Formula & Symmetry & Case & Theory & Remark & Result & expt. \\
\hline
Au$_2$In(100) slab & Cmc2$_1$ & 6.6 Å thin film & HSE06 hybrid DFT & doubtful: it includes the strain energy of another functional's geometry & γ$_{surf}$ 0.82 J m⁻² & - \\
NbWIr$_6$ & P$\bar{6}$m2 & V$_{Ir}^{0}$ (site 2 of 2), 24-atom simulation cell & SG4 & - & mean density of states in a window of roughly ±0.4 eV centred on E$_F$ 0.488 states/eV per atom & - \\
CuCd2GaS4 & Cm & (010) surface, 3.9 Å film & r2SCAN meta-GGA & - & electron affinity χ 3.57 eV & - \\
CaY$_2$O$_4$ & Fd$\bar{3}$m & - & SevenNet-0 (machine-learned potential) & - & isotropic aggregate V$_P$ 6.337 km/s; transverse sound velocity v$_t$ of the polycrystalline aggregate 3.217 km/s; elastic Debye temperature θ$_D$ 424.3 K & - \\
D019 Mn$_3$Ga & - & vanadium substituting for gallium, 1 out of 6 & DFT-LDA & not the ground state; doubtful & mean density of states in a window of roughly ±0.4 eV centred on E$_F$ 1.239 states/eV per atom; spin polarization near the Fermi level -14.70 %; total spin magnetic moment of the cell 53.98 μ_B; maximum atom-resolved spin moment 3.108 μ_B & - \\
ZrAuCu & P$\bar{6}$m2 & - & MS1 & - & mean density of states in a window of roughly ±0.2 eV centred on E$_F$ 0.578 states/eV per atom; average Fermi velocity 4.667 10⁵ m/s & - \\
In3Te & P4/mmm & (110) surface, 5.6 Å film & HSE06 hybrid DFT & - & WF 4.02 eV & - \\
cubic perovskite BaNbO$_3$ & - & - & r2SCAN meta-GGA & - & optical reflectivity at a wavelength of 589 nm 36.15 %; real refractive index (589 nm) 0.292; 589 nm extinction coefficient 0.402; real refractive index (193 nm) 1.211; 193 nm extinction coefficient 0.916 & - \\
InSbTe$_2$(10$\bar{1}$0) slab & R$\bar{3}$m & 7.7 Å thin film & HSE06 hybrid DFT & - & electron affinity χ 3.98 eV & - \\
BaFeAl$_3$ & Pm$\bar{3}$m & - & r2SCAN meta-GGA & - & mean density of states in a window of roughly ±0.4 eV centred on E$_F$ 0.363 states/eV per atom & - \\
Ti5Mo2C7 & R-3m & - & DFT-LDA & - & mean density of states in a window of roughly ±0.4 eV centred on E$_F$ 0.299 states/eV per atom & - \\
InGaSbBi & I2$_1$2$_1$2$_1$ & - & DFT (PBEsol) & - & ΔH$_f$ -0.02 eV/atom & - \\
Ag2PbBr4 & C2/m & (110) surface, 4.2 Å film & HSE06 hybrid DFT & doubtful: it includes the strain energy of another functional's geometry & γ$_{surf}$ 0.17 J m⁻² & - \\
MgCd$_2$HgSe$_4$ & I$\bar{4}$2m & - & vdW-DF3-opt1 & - & computed bandgap energy 0.60 eV & - \\
Cs$_3$K$_2$NaAs$_2$ & C2/m & - & SevenNet-l3i5 (machine-learned potential) & - & elastic Debye temperature θ$_D$ 123.1 K & - \\
Ga$_2$AlP$_3$ & C222 & - & HSE06 hybrid DFT & doubtful & m$_e$* 0.36 m_e & - \\
Rb$_2$MnF$_5$ & P4/mmm & Pb$_{Mn}$, 1 out of 4 & HSE06 hybrid DFT & - & computed energy gap between occupied and unoccupied states 2.078 eV; total spin magnetic moment of the cell 3 μ_B; maximum atom-resolved spin moment 3.467 μ_B & - \\
Pd5Pt3Si & Imm2 & - & DFT (PBEsol) & doubtful: the cell and its end members may not have kept one structure & energy relative to the composition-weighted average of Pd$_8$Si and Pt$_8$Si in their I4/mmm forms -8.332 meV/atom & - \\
Ti$_3$Si & Pm$\bar{3}$n & Nb$_{Ti}$, 1 out of 24 & HSE06 hybrid DFT & doubtful: the cells may differ in a second way, such as a distortion that only some of them made, so their differences needn't come from the stated change & substitution energy -0.25 eV & - \\
AlBrI$_2$ & Cm & V$_{Al}^{0}$, 36-atom simulation cell & r²SCAN+D4 & - & computed width of the largest electronic gap close to E$_F$ 1.725 eV; computed energy gap between occupied and unoccupied states 0.000 eV & - \\
Sr$_2$NiZn$_3$Ga$_4$ & C222 & Hg$_{Ga}$ (site 1 of 3), 1 out of 12 & PET-OMAD-S (machine-learned potential) & - & substitution energy 0.17 eV & - \\
CoNi(11$\bar{2}$0) slab & P$\bar{6}$m2 & 4.9 Å thin film & PET-OMat-S (machine-learned potential) & - & γ$_{surf}$ 2.50 J m⁻² & - \\
Hf$_2$ZrC$_2$N & P3m1 & - & r2SCAN meta-GGA & - & cell parameter a 3.273 angstrom; c 8.015 angstrom; mass per unit volume 10.86 g/cm^3; average nearest-neighbor distance 2.292 angstrom; separation of the closest pair of atoms 2.267 angstrom & - \\
Cs$_2$AgVS$_4$(010) slab & Fddd & 7.0 Å thin film & HISS & - & electron affinity χ 2.47 eV & - \\
K$_2$TiO$_3$ (potassium metatitanate) & Cmcm & - & HSE06 hybrid DFT & - & cell parameter a 10.10 angstrom; cell length b 6.964 angstrom; c 5.453 angstrom & - \\
ordered Mg$_{0.5}$Zn$_{0.5}$O & Pmc2$_1$ & - & HSE06@PBE & - & computed bandgap energy 3.89 eV & Mg0.5Zn0.5O (alloy, P63mc): band gap 4.5 eV (film) \\
Pt$_3$Si & C2/m & Ir$_{Pt}$ (site 2 of 3), 1 out of 24 & optPBE-vdW & - & mean density of states in a window of roughly ±0.4 eV centred on E$_F$ 0.382 states/eV per atom & - \\
X1-lanthanum oxyorthosilicate & - & - & r²SCAN0 & - & computed width of the largest electronic gap close to E$_F$ 7.218 eV; computed energy gap between occupied and unoccupied states 7.218 eV & optical gap 4.94 eV (undoped, indirect Tauc plot, diffuse reflectance) \\
Li$_2$PbO$_3$ (lithium metaplumbate) & - & (010) film, ~14 Å thick, outermost Pb replaced by Zr & HSE06 hybrid DFT & - & electron affinity χ 4.68 eV & - \\
MnGaAl & Amm2 & - & HSE06 hybrid DFT & - & computed bandgap energy 0.00 eV & - \\
InTaOBr$_4$ & C2 & - & r²SCAN+rVV10 & - & hole eff. mass (directional harmonic avg.) 0.498 m_e & - \\
La$_8$P$_3$NS$_3$ & R$\bar{3}$m & Se$_{P}$, 1 out of 6 & HSE12 & - & mean density of states in a window of roughly ±0.4 eV centred on E$_F$ 0.495 states/eV per atom & - \\